Simulation summary

PBEsol run on Co3GeSnS2 (R-3m, no. 166), ferromagnetic finished: lattice constant a = 5.115 Å, lattice constant c = 12.97 Å, density = 7.325 g/cm³, mean distance to the nearest neighbour = 2.269 Å
PBEsol run on Pb6S5Se (Amm2), at 1 GPa finished: lattice constant a = 12.77 Å, lattice constant b = 4.089 Å, lattice constant c = 11.47 Å, density = 8.225 g/cm³, mean distance to the nearest neighbour = 2.709 Å, mean distance from the Pb site to its 5 nearest neighbours = 2.906 Å
PBE run on Li2NbOsO6 (R3), -2.4% biaxial strain in the (0001) plane finished: lattice constant a = 5.044 Å, lattice constant c = 13.99 Å, density = 6.352 g/cm³, mean distance to the nearest neighbour = 1.954 Å, shortest distance from Nb to its first shell of neighbours = 1.954 Å, longest distance from Nb to its first shell of neighbours = 2.023 Å
PBE run on Pb2ZrTiO6 (PZT 50/50) (Pmm2, no. 25) finished: lattice constant a = 4.034 Å, lattice constant b = 7.987 Å, lattice constant c = 4.451 Å, density = 7.520 g/cm³, mean distance to the nearest neighbour = 2.044 Å, shortest distance from Zr to its first shell of neighbours = 1.958 Å
PBEsol run on SiGe5N8 (Pm), -1.2% biaxial strain in the (001) plane finished: lattice constant a = 7.911 Å, lattice constant b = 3.030 Å, lattice constant c = 8.060 Å, density = 4.961 g/cm³, mean distance to the nearest neighbour = 1.807 Å, shortest distance from Si to its first shell of neighbours = 1.742 Å
PBEsol run on monoclinic aluminum niobate, -0.5% [001] uniaxial strain finished: lattice constant a = 12.17 Å, lattice constant b = 3.773 Å, lattice constant c = 6.442 Å, density = 4.331 g/cm³, mean distance to the nearest neighbour = 1.861 Å, shortest distance from O to its first shell of neighbours = 1.794 Å [lab value: AlNbO4 (C2/m): a = 12.156, b = 3.735, c = 6.489 Å (X-ray powder diffraction, on the paper's own axes)]
rVV10 run on GaGe2SbTe5 (P3m1, no. 156), (0001) in-plane biaxial strain of +1.5% finished: lattice constant a = 4.340 Å, lattice constant c = 16.73 Å, density = 5.930 g/cm³, mean distance to the nearest neighbour = 2.986 Å, shortest distance from Ge to its first shell of neighbours = 2.984 Å, longest distance from Ge to its first shell of neighbours = 3.093 Å
LDA run on WC-type niobium nitride, +0.5% [0001] uniaxial strain finished: lattice constant a = 2.917 Å, lattice constant c = 2.854 Å, density = 8.444 g/cm³, mean distance to the nearest neighbour = 2.207 Å, shortest distance from Nb to its first shell of neighbours = 2.207 Å, longest distance from Nb to its first shell of neighbours = 2.207 Å [lab value: unstrained NbN (NaCl type, Fm-3m): density = 8.4 g/cm³; unstrained NbN (WC type, P-6m2): a = 2.95 Å (Nb-rich limit of homogeneity range)]
rev-vdW-DF2 run on Ge4SSe3 (Pm, no. 6), (001) in-plane biaxial strain of -1% finished: lattice constant a = 4.329 Å, lattice constant b = 3.803 Å, lattice constant c = 10.97 Å, density = 5.144 g/cm³, mean distance to the nearest neighbour = 2.538 Å, shortest distance from S to its first shell of neighbours = 2.436 Å
PBEsol run on W3MoSi8 (C2/m), -1.5% uniaxial strain along [100] finished: lattice constant a = 12.20 Å, lattice constant b = 3.213 Å, lattice constant c = 8.458 Å, density = 9.122 g/cm³, mean distance to the nearest neighbour = 2.582 Å, shortest distance from W to its first shell of neighbours = 2.588 Å
PBE run on LiBiTi2O6 (P4/mmm) finished: lattice constant a = 3.873 Å, lattice constant c = 7.829 Å, density = 5.764 g/cm³, mean distance to the nearest neighbour = 2.087 Å
PBE run on double perovskite Ba2ScNbO6 finished: lattice constant a = 8.308 Å, density = 5.889 g/cm³, mean distance to the nearest neighbour = 2.212 Å [lab value: a = 8.234 Å (X-ray powder diffraction)]
PBE run on TaMoSe4, free-standing 2D crystal finished: lattice constant a = 3.405 Å, lattice constant b = 5.907 Å, mean distance to the nearest neighbour = 2.568 Å, height between the outermost atoms = 3.351 Å, shortest distance from Se to its first shell of neighbours = 2.563 Å, longest distance from Se to its first shell of neighbours = 2.599 Å
PBEsol run on 21R-silicon carbide, (0001) in-plane biaxial strain of +1% finished: lattice constant a = 3.112 Å, lattice constant c = 52.78 Å, density = 3.159 g/cm³, mean distance to the nearest neighbour = 1.893 Å, shortest distance from Si to its first shell of neighbours = 1.891 Å, longest distance from Si to its first shell of neighbours = 1.902 Å [lab value: unstrained SiC (21R, R3m): a = 3.073, c = 52.78 Å (300 K); unstrained SiC (phase not stated): density = 3200 kg/m³ (filament)]
PBE run on SiGe (Cm, no. 8), (001) in-plane biaxial strain of +1.6% finished: lattice constant a = 20.54 Å, lattice constant b = 4.035 Å, lattice constant c = 6.978 Å, density = 3.689 g/cm³, mean distance to the nearest neighbour = 2.424 Å, shortest distance from Si to its first shell of neighbours = 2.380 Å
r²SCAN run on InAl2PAs2 (I-4m2, no. 119), at a pressure of 1 GPa finished: lattice constant a = 4.044 Å, lattice constant c = 17.18 Å, density = 4.131 g/cm³, mean distance to the nearest neighbour = 2.449 Å, shortest distance from As to its first shell of neighbours = 2.443 Å, longest distance from As to its first shell of neighbours = 2.594 Å